Simulation summary

At the CHGNet 0.3.0 (machine-learned potential) level, fluorite-type TbH2 (-1.5% biaxial strain parallel to (111)) (remark: not the ground state) shows an average volume per atom of 12 Å3/atom. As measured, unstrained TbH2 (Fm-3m) has a volume of 12.03 Å³/atom (diffraction).
According to GFN1-xTB (tight binding), wurtzite AlP (space group P63mc) (+3% uniaxial strain along [11-20]) has an average volume per atom of 22 Å3/atom.